Computed values

monoclinic zinc metasilicate(001) in C2/m, No. 12, slab thickness = 5.5 Å by DFT (PBEsol) -> ionization energy 7.12 eV
orthorhombic plumbous oxide in Pmn21, No. 31, two-dimensional structure, 1L by vdW-DF2 -> EA 2.39 eV
MnP-type VAs in Pnma by DFT (PBE) -> formation energy from the elements -0.50 eV/atom
rhombohedral GeBiSbSe4 in R3m, No. 160, two-dimensional structure, 1L by r²SCAN+rVV10 (remark: doubtful) -> ionization energy 5.89 eV
orthorhombic TiTaSi4 in F222, No. 22 by DFT (PBE) -> cell parameter a 4.813 angstrom, lattice constant b 8.327 angstrom, cell length c 8.635 angstrom
rhombohedral silicon(IV) oxide in R32, No. 155, Ga-on-Si substitution, 1/9 substitution by DFT (PBE) -> net magnetic moment of the simulation cell (spin only) 1.001 μB, maximum site-projected spin moment 0.173 μB
vanadium(IV) oxide(R) by DFT (PBEsol) -> volume per atom 9.7 Å³ per atom; vs experimental value: volume = 9.77 Å³/atom (diffraction)
trigonal Ti3CN2 in P-3m1, No. 164, neutral vacant Ti site (next to 3 C and 3 N), 24-site supercell, all Δμ = 0 relative to the elemental phases by DFT (PBEsol) (remark: doubtful: it includes the strain energy of another functional's geometry) -> defect formation energy 5.94 eV
triclinic SnGeSi2O8 in P1, No. 1 by rigid-ion Morse (force field) -> G_Hill 18.65 GPa, Hill Young's modulus EH 17.27 GPa, maximum phonon frequency at Γ (simulation cell) 1062 cm-1, ν (Hill average) -0.537, polycrystalline longitudinal sound velocity 2.971 km s⁻¹, polycrystalline transverse sound velocity 2.441 km s⁻¹
cubic PtSnS(001) in P213, No. 198, slab thickness = 12.2 Å by DFT (PBE) (remark: doubtful: it includes the strain energy of another functional's geometry) -> specific surface energy 0.92 J/m²
monoclinic Hf2Nb4C5 in C2, No. 5 by PET-OMat-S (machine-learned potential) -> volume per atom 12.8 Å³ per atom
tetragonal BST 50/50 in P4mm, No. 99, neutral vacant Ti site (site 1 of 2), simulation box of 30 atoms by PW91 -> net magnetic moment of the simulation cell (spin only) 3.94 μB, maximum site-projected spin moment 0.544 μB
cubic potassium hexahydridoplatinate(IV) in Fm-3m, No. 225, neutral vacant K site, 36-site supercell, all Δμ = 0 relative to the elemental phases by DFT-LDA (remark: doubtful: it includes the strain energy of another functional's geometry) -> defect formation energy 4.82 eV
tetragonal bismuth oxytelluride in I4/mmm, No. 139, neutral native Te interstitial, simulation box of 25 atoms by DFT (r2SCAN) -> DOS within ~0.4 eV of EF 0.028 states/eV per atom
trigonal MgZn2Se3(11-20) in P3m1, No. 156, slab thickness = 6.1 Å by DFT (r2SCAN) -> ionization energy 6.02 eV
B31 manganese monophosphide by PET-OMat-S (machine-learned potential) -> volume per atom 12.1 Å³ per atom; vs experimental value: volume = 12.34 Å³/atom (diffraction)
trigonal Al2InGa3As6 in P31m, No. 157 by GFN1-xTB (tight binding) -> volume per atom 23.3 Å³ per atom
SnSb2Te4, Bi-on-Sb substitution in a sheet, 1/8 substitution by rSCAN -> ionization energy 5.07 eV
trigonal BaPb2Zr2TiO9 in P3m1, No. 156 by DFT-LDA (remark: doubtful: it includes the strain energy of another functional's geometry) -> formation energy from the elements -2.99 eV/atom
MgMnGe in P4/nmm, (001) surface, 6.4 Å film by DFT (PBEsol) -> net magnetization 0.73 μ_B/atom
Ta2O5 in Cmmm, (010) surface, 19.3 Å film by MACE-MPA-0 (machine-learned potential) -> specific surface energy 0.69 J/m²
orthorhombic HfZr5Au2Ag(100) in Fmm2, No. 42, slab thickness = 4.6 Å by DFT-LDA -> DOS within ~0.2 eV of EF 1.435 states/eV per atom
hexagonal Ta5NbN6 in P-6, No. 174, neutral vacant N site, 36-site supercell, all Δμ = 0 relative to the elemental phases by PET-MAD-S 1.6 (machine-learned potential) -> defect formation energy 2.80 eV
monoclinic In3Se2S in Cm, No. 8 by optB88-vdW -> mh* (harmonic average over directions) 0.124 m_e